orthorhombic Sn2MgO5 (Cmcm, orthorhombic) by DFT (PBE) → calculated band gap 2.2 eV
orthorhombic NiPdSi2 (Pmn2_1, orthorhombic), (100)-oriented surface, thickness t = 10.2 Å by DFT (PBEsol) → mean distance to the nearest neighbour 2.296 Å, distance between the film's outermost nuclei 8.382 Å, shortest distance between two atoms 2.201 Å
Al, (10-10) slab, thickness t ≈ 7 Å by DFT (PBE) → work function 4.2 eV
zinc-blende SiGe (F-43m), (110) surface, 7.9 Å film, hydrogen-capped by DFT (PBEsol) → electron affinity 3.4 eV
zinc-blende AlP, (110)-oriented surface, thickness t = 11.6 Å by DFT (PBE) → calculated band gap 1.3 eV [experiment: bulk AlP (F-43m): band gap 2.45 eV (300 K, indirect)]
tetragonal Cu2Sb (P4/nmm, tetragonal) by DFT (PBE) → volume 17 Å³ per atom [experiment: volume 16.28 Å³/atom (diffraction)]
orthorhombic CrInO2Cl2 (Pmm2, orthorhombic), Zn replacing Cr, site fraction 1/4 by DFT-LDA (remark: doubtful: it includes the strain energy of another functional's geometry) → substitution energy 0.9 eV
alpha-CsHF2 (I4/mcm), Cl substituting for F, 1 in 16 by SCAN → calculated widest gap near the Fermi level 6.299 eV, calculated gap between filled and empty levels 6.299 eV
Hf2S (P63/mmc), neutral Hf vacancy, 24-atom cell by DFT (PBE) (remark: doubtful) → density of states within about 0.4 eV of the Fermi level 0.502 states/eV per atom
orthorhombic Hf4CN (Cmmm, orthorhombic), (100)-oriented surface, thickness t = 7.6 Å by DFT (PBEsol) (remark: doubtful: it includes the strain energy of another functional's geometry) → surface energy 2.6 J/m²
hexagonal close-packed La, (0001)-oriented surface, thickness t = 11.9 Å by DFT (PBEsol) → surface energy 0.8 J/m²
monoclinic Ge3Si3P4As2 (Cm, monoclinic), freestanding sheet, layer count 2 by PBE+D3(BJ) → mean distance to the nearest neighbour 2.325 Å, height between the outermost atoms 11.45 Å, mean spacing of the layers 6.483 Å
tetragonal NiRuSi2 (P4/mmm, tetragonal) by AM05 → density of states within about 0.2 eV of the Fermi level 0.343 states/eV per atom, mean Fermi velocity 4.731 10⁵ m/s
tetragonal Th2AsP (P4/mmm, tetragonal) by DFT (PBEsol) → bulk modulus 111 GPa
aktashite (Hg3Cu6As4S12), O replacing S (site 4 of 4), site fraction 1/12 by DFT (PBEsol) → lattice constant a 13.53 Å, lattice constant c 9.335 Å, mean distance from the doped site to its 4 nearest neighbours 2.348 Å, change in volume per atom -0.686 %
tetragonal CuIr2 (I4/mcm, tetragonal), (101)-oriented surface, thickness t = 7.1 Å by DFT (PBEsol) → calculated band gap 0.0 eV
Ge3Si (P3m1), (11-20) surface, 5.9 Å film, hydrogen-capped by DFT (PBEsol) → distance between the film's outermost nuclei other than H 3.942 Å, shortest distance between two atoms other than H 2.390 Å
Pd2GeSi (Pmc21) by PET-OMAD-S (machine-learned potential) → energy of formation -0.6 eV per atom
triclinic TiGeSi2N4O2 (P1, triclinic) by DFT-LDA (remark: doubtful) → hole mass (harmonic mean over directions) 1.780 m_e
tetragonal NbTaTe8 (P422, tetragonal) by DFT (r2SCAN) (remark: doubtful: the cell and its end members may not have kept one structure) → energy of mixing from NbTe4 and TaTe4 in the P4/mcc structure -0.864 meV/atom
tetragonal VF2 (P4_2/mnm, tetragonal) by hybrid DFT (HSE06) → largest spin moment on one atom 2.728 μB
wurtzite GaAs, (11-20)-oriented surface, thickness t = 4.0 Å by HSE06@PBE → electron affinity 3.5 eV [experiment: GaAs (cubic, F-43m): electron affinity 4.07 eV]
tetragonal Mg4BaSi3 (P4/mmm, tetragonal) by DFT (r2SCAN) → density of states within about 0.4 eV of the Fermi level 0.128 states/eV per atom
orthorhombic CoFe2Mn (Imm2, orthorhombic), (010)-oriented surface, thickness t = 4.0 Å by DFT (PBE) (remark: doubtful) → density of states within about 0.2 eV of the Fermi level 1.094 states/eV per atom, spin polarisation near the Fermi level -36.12 %
Cd2SbPS6, sheet by DFT (PBE) (remark: doubtful) → ionization potential 6.2 eV
rhombohedral GaInNAs (R3m, rhombohedral), neutral antisite In on the As sublattice, supercell of 28 atoms by DFT (PBE) → mean outward shift of the defect site's first shell of neighbours 0.117 Å, largest shift of a host atom 0.201 Å
monoclinic Al2CaC2 (P2/m, monoclinic) by DFT (PBE) → shortest distance between two atoms 1.924 Å
cubic IrMn2Ge (F-43m, cubic), (110)-oriented surface, thickness t = 4.1 Å by DFT (PBEsol) → calculated band gap 0.0 eV
monoclinic TiHfO4 (P2_1, monoclinic) by DFT (r2SCAN) → calculated band gap 3.0 eV [experiment: TiHfO4 (orthorhombic, Pbcn): optical gap 3.42 eV (film, annealed, indirect allowed transition, XPS Hf:Ti 0.38:0.62, optical absorption)]
tetragonal TaScO4 (I4_1/a, tetragonal) by DFT (PBEsol) → calculated band gap 3.8 eV
orthorhombic ZrHfSnBaO6 (Fmm2, orthorhombic) by revPBE (remark: doubtful: it includes the strain energy of another functional's geometry) → energy of mixing from BaSnZr2O6 and BaSnHf2O6 in the Pmm2 structure 0.349 meV/atom
SnSi4 (Cm), neutral Sn vacancy (site 1 of 2), 30-atom cell, Si-rich by DFT (PBE) (remark: doubtful: it includes the strain energy of another functional's geometry) → defect formation energy 2.3 eV